Computed values

[PBE] CuSbTe2 in R-3m: E_f = 0.0 eV atom⁻¹
[PBEsol] anhydrite (CaSO₄) in Cmcm, no. 63, -2.4% equibiaxial strain in (001): V/N = 12 Å³/atom [expt.: unstrained CaSO4 (Cmcm): volume 12.72 Å³/atom (diffraction)]
[PBEsol] strontium hafnium tin oxide (Sr₂HfSnO₆) in P4/m, no. 83: lattice parameter along the a axis = 5.691 angstrom, c-axis lattice parameter = 4.137 angstrom, mass density = 7.044 g cm⁻³, avg. NN distance rNN = 2.168 angstrom, minimum distance from Sr to its nearest neighbors = 2.612 angstrom, maximum distance from Sr to its first-shell neighbors = 2.845 angstrom
[optB88-vdW] AlTaSe4 in P-6m2, at 1 GPa: density of electronic states g(E) within roughly 0.4 eV on either side of the Fermi level = 0.738 states/eV per atom
[PBE] strontium hafnium zirconium oxide (Sr₂HfZrO₆) in I4/m, no. 87, -3% equibiaxial strain in (110): c-axis lattice parameter = 8.121 angstrom, mass density = 6.658 g cm⁻³, avg. NN distance rNN = 2.158 angstrom, minimum distance from Zr to its nearest neighbors = 2.034 angstrom, maximum distance from Zr to its first-shell neighbors = 2.143 angstrom, lattice strain perpendicular to the (110) planes = 1.860 %
[PBEsol+U] wurtzite MgO, in the ZnO lattice: lowest zone-center optical phonon frequency (negative if imaginary) = 163.7 cm^-1
[PBEsol] Ag₂CuIn intermetallic in Pmm2, no. 25: bulk modulus K = 112 GPa
[r²SCAN] strontium manganese vanadium oxide (Sr₃MnVO₆) in R-3c, no. 167: largest local spin magnetic moment μ_spin = 4.420 μB
[PBEsol] SiCO₄ in C222₁, no. 20, -3.6% strain along [001], no Poisson relaxation: mh* (harmonic average over directions) = 1.843 m_e, ΔE vs. the undeformed cell = 5.098 meV atom⁻¹, applied uniaxial stress (σ > 0 for tension) = -3.856 GPa
[PBE] GdTl₃ intermetallic in Pm-3m, no. 221: mean magnitude of the group velocity on the Fermi surface = 4.544 10⁵ m/s, arithmetic mean of the Voigt and Reuss shear moduli = 16.38 GPa, E_VRH = 43.69 GPa, elastic modulus C11 = 58.88 GPa, elastic modulus C12 = 36.31 GPa, elastic modulus C44 = 21.02 GPa
[revPBE] WS3 in Pm-3m (remark: doubtful: it includes the strain energy of another functional's geometry): total energy with respect to the P6/mmm structure = 40.90 meV atom⁻¹
[PBEsol] lithium bismuth tin oxide (LiBiSn₂O₆) in R3, no. 146, pressure: 2 GPa: ΔV/V = -1.645 %
[PET-OMat-S (machine-learned potential)] Ga₆N₅As in Cm, no. 8: arithmetic mean of the Voigt and Reuss shear moduli = 75.09 GPa, E_VRH = 188.7 GPa, polycrystalline Poisson's ratio ν (Hill average) = 0.256, HV (empirical estimate) = 11.34 GPa, vL (polycrystal) = 6.264 km/s, aggregate shear-wave velocity VS = 3.586 km/s
[optB88-vdW] lead tin oxide (PbSnO₂), isolated sheet, in-plane uniaxial ε = +2%, ⊥ shortest lattice translation: conduction-band effective mass = 0.50 m_e
[PBE] Ga₂InAsSb₂ in Imm2, no. 44: V/N = 30 Å³/atom
[MACE-MPA-0 (machine-learned potential)] lanthanum yttrium scandium oxide (LaYSc₂O₆) in Fm-3m, no. 225: E_f = -3.4 eV atom⁻¹
[PBE] ordered Cd₀.₅Zn₀.₅O in P3m1, no. 156, -2.25% (0001) biaxial strain, out-of-plane dimension fixed: ΔE vs. the undeformed cell = 10.37 meV atom⁻¹, avg. in-plane stress (+ = tension) = -5.316 GPa
[rigid-ion Morse (force field)] TiSn3O8 in Immm, -1.5% uniaxial strain along [100]: V/N = 12 Å³/atom
[PBE] ordered Ga₀.₅In₁.₅O₃ in Cm, no. 8, +2.4% equibiaxial strain in (001): maximum distance from In to its first-shell neighbors = 2.569 angstrom, lattice strain perpendicular to the (001) planes = -1.206 %
[EAM (force field)] Fe5Ni in Cmmm, +0.5% uniaxial strain along [100]: ΔE vs. the undeformed cell = 0.113 meV atom⁻¹, applied uniaxial stress (σ > 0 for tension) = 0.639 GPa
[PET-OMAD-S (machine-learned potential)] ruthenium cobalt nickel silicide (RuCoNi₂Si₈) in Cmmm, no. 65: V/N = 13 Å³/atom
[PBEsol+D3(BJ)] bismuth antimonide (BiSb) in P4/mmm, no. 123, initial structure: Pm (remark: doubtful): mean magnitude of the group velocity on the Fermi surface = 12.90 10⁵ m/s
[CHGNet 0.3.0 (machine-learned potential)] corundum V₂O₃ (remark: doubtful: it relaxed to a cell whose proportions differ from the given one's by over 8%): V/N = 11 Å³/atom [expt.: volume 9.88 Å³/atom (diffraction)]
[PBEsol] ordered Sn₀.₂₅Ge₀.₇₅S in Pm, no. 6, uniaxial strain ε = +1% along [100]: V/N = 21 Å³/atom